| Crystal | Symmetry | System | Method | Remark | Theoretical E_gap [eV] | measured |
|---|---|---|---|---|---|---|
| Be3S4Te2Zn3 | P3m1, no. 156 | - | DFT (LDA) | - | 1.3 | - |
| Fr2LiNaTe2 | P-4m2, no. 115 | - | DFT-HSE06 | - | 2.5 | - |
| CdHgSTe | R3m, no. 160 | +1% isotropic strain within the (0001) plane | DFT-r2SCAN | - | 0.0 | - |
| WAs2 | Cmc21 | -0.5% uniaxial strain along [001] | DFT-r2SCAN | - | 0.0 | - |
| CoO6PdSr | P-31m, no. 162 | - | DFT-r2SCAN | - | 0.0 | - |
| iridium diboride (IrB2) | Pmmn, no. 59 | - | DFT-HSE06 | - | 0.0 | - |
| Ba5Bi2OS | P4/mmm | - | SCAN | - | 0.7 | - |
| As3Ir4Lu2Mn | P-4m2, no. 115 | - | DFT-HSE06 | not the ground state | 0.0 | - |
| Sb6SeSn3Te11 | Cm, no. 8 | - | HSEsol | - | 0.5 | - |
| NiAs-type IrSn | - | +1.5% biaxial (11-20) strain at constant perpendicular cell length | AM05 | - | 0.0 | - |
| Sr2GeS3 | C2/c | - | SOGGA | - | 2.3 | - |
| In2Os | Fddd, no. 70 | - | DFT-HSE06 | - | 0.5 | - |
| AuInS2 | P42/m, no. 84 | +1% biaxial (001) strain at constant perpendicular cell length | DFT-HSE06 | - | 3.7 | - |
| GdHS | P-6m2, no. 187 | - | DFT-r2SCAN | - | 1.6 | - |
| Al4Cu2Pt | C2/m, no. 12 | with the lattice vectors of CoCu2Al4 | DFT-r2SCAN | - | 0.0 | - |
| CuFeMg2O3Se | P4/nmm, no. 129 | - | DFT-PBEsol | - | 0.0 | - |
| Hg2MgTe4Zn | P-4m2, no. 115 | [001] axis strained uniaxially by -1% | DD-RSH-CAM | - | 1.3 | - |
| SSeSnZn | P3m1, no. 156 | +2% isotropic strain within the (0001) plane | GW (G0W0 from PBEsol) | - | 1.2 | - |
| As2P6Sc3Y5 | R-3m, no. 166 | - | DFT-r2SCAN | - | 0.0 | - |
| Al7NiRh2Ru4 | C2/m, no. 12 | pressurized to 6 GPa | DFT-HSE06 | - | 0.0 | - |
| Co9GaSc2 | P4/mmm, no. 123 | - | PBEsol+SOC | - | 0.0 | - |
| Al8AsN2P4Sb | Amm2, no. 38 | - | DFT-HSE06 | - | 0.0 | - |
| CoRu7W2 | P3m1, no. 156 | strained +2.25% in shear between [1-100] and [0001] | BEEF-vdW | - | 0.0 | - |
| Ag2Al2CoCuTi2 | P-4m2, no. 115 | - | DFT-PBEsol | - | 0.0 | - |
| AlAs3Ga2 | C222, no. 21 | - | DFT-HSE06 | - | 1.8 | - |
| LiNbO6Sc2 | P21/c, no. 14 | - | DFT-HSE06 | - | 5.0 | - |
| Pd2AlGe | P21/c | - | DFT-HSE06 | - | 0.0 | - |
| HfCdMg2 | P4/mmm | - | HSE12+SOC | - | 0.0 | - |
| Al6AsSb5 | Cm, no. 8 | - | PBEsol+D3(BJ) | - | 1.0 | - |
| Se2Sn3Te4 | P-3m1, no. 164 | - | HSE06+D3(BJ) | - | 0.0 | - |
| GeHgSe4Sr | Ama2, no. 40 | - | DFT (LDA) | - | 1.1 | band gap = 2.42 eV (powder) |
| zinc-blende CdS | F-43m | +3% uniaxial strain along [110] | optB88-vdW | - | 0.8 | unstrained CdS (F-43m): band gap = 2.5 eV |